Task: estimate the MACE-MPA-0 (machine-learned potential) result for Bi3Ag (space group Pm-3m).
Answer: longitudinal speed of sound in a polycrystal 2.289 km/s, transverse speed of sound in a polycrystal 0.791 km/s and elastic Debye temperature 87.17 K

Task: estimate the SevenNet-l3i5+D3(BJ) (machine-learned potential) result for half-Heusler YPdSb (space group F-43m).
Answer: longitudinal speed of sound in a polycrystal 4.280 km/s, transverse speed of sound in a polycrystal 2.144 km/s and elastic Debye temperature 251.1 K

Task: estimate the CHGNet 0.3.0 (machine-learned potential) result for SnSTe (space group F-43m) (using the MoSTe cell parameters).
Answer: longitudinal speed of sound in a polycrystal 4.554 km/s, transverse speed of sound in a polycrystal 0.790 km/s and elastic Debye temperature 95.38 K

Q: What does GGA-PBE give for Lu4PN3 (space group Pm-3m) (remark: doubtful)?
A: The longitudinal speed of sound in a polycrystal is 5.184 km/s, the transverse speed of sound in a polycrystal is 3.194 km/s and the elastic Debye temperature is 420.7 K.

Q: What does rigid-ion Morse (force field) give for SnSiO4 (space group F-43m)?
A: The longitudinal speed of sound in a polycrystal is 7.049 km/s, the transverse speed of sound in a polycrystal is 3.003 km/s and the elastic Debye temperature is 357.9 K.

Q: What does MACE-MPA-0 (machine-learned potential) give for AuCu3-type Sn3Y (space group Pm-3m) (using the YIn3 cell parameters)?
A: The longitudinal speed of sound in a polycrystal is 3.808 km/s, the transverse speed of sound in a polycrystal is 1.618 km/s and the elastic Debye temperature is 185.9 K.
Experimentally, unstrained Sn3Y (Pm-3m) has a Debye temperature of 210 K (calorimetric).

Q: What does GFN1-xTB (tight binding) give for Ge (space group Ia-3)?
A: The longitudinal speed of sound in a polycrystal is 4.495 km/s, the transverse speed of sound in a polycrystal is 2.511 km/s and the elastic Debye temperature is 294.5 K.
In the lab, Ge (Fd-3m) shows a longitudinal speed of sound of 5400 m/s and a Debye temperature of 374 K (compiled low-temperature limit). In the lab, Ge (cubic, Fd-3m) shows a transverse speed of sound of 3.207 km/s (0 K).

Task: estimate the MACE-MPA-0 (machine-learned potential) result for rock-salt InAs (space group Fm-3m).
Answer: longitudinal speed of sound in a polycrystal 3.836 km/s, transverse speed of sound in a polycrystal 1.998 km/s and elastic Debye temperature 232.7 K
In the lab, InAs (F-43m) shows a longitudinal speed of sound of 4.28 km/s, a transverse speed of sound of 2.35 km/s and a Debye temperature of 262 K.